According to PET-OMAD-S (machine-learned potential), Li4BaSr3P4 in C2/m has a volume of 22 Å³ per atom.
At the PBEsol level, In7P3Bi2Sb2 in R3m shows a volume of 31 Å³ per atom.
According to PBEsol, CdScAsSe in R3m has a volume of 28 Å³ per atom.
At the r2SCAN level, Sr2IrCd in Cm ((001) biaxial strain, ε = +0.75%) shows a volume of 36 Å³ per atom.
At the HSE06 level, Pb2Ge2STe3 in R3m shows a volume of 29 Å³ per atom.
According to HSE06+D3(BJ), Nb2TiSnS8 in P-1 (uniaxially strained by +3% along [001]) has a volume of 20 Å³ per atom.
At the PET-OMat-S (machine-learned potential) level, RhCu7 in Fm-3m shows a volume of 12 Å³ per atom.
At the revTPSS level, rock salt calcium telluride shows a volume of 32 Å³ per atom. Measurements on it find a volume of 31.93 Å³/atom (diffraction).